DFT results

K3Cu3Th2S7 (Cmcm) by BEEF-vdW => cell volume per atom 24.5 Å³ per atom; vs measured: K3Cu3Th2S7 (Pbcn): volume = 23.32 Å³/atom (273 K, diffraction)
double perovskite barium nickel tungstate by optB88-vdW => cell volume per atom 13.3 Å³ per atom; vs measured: volume = 13.12 Å³/atom (diffraction)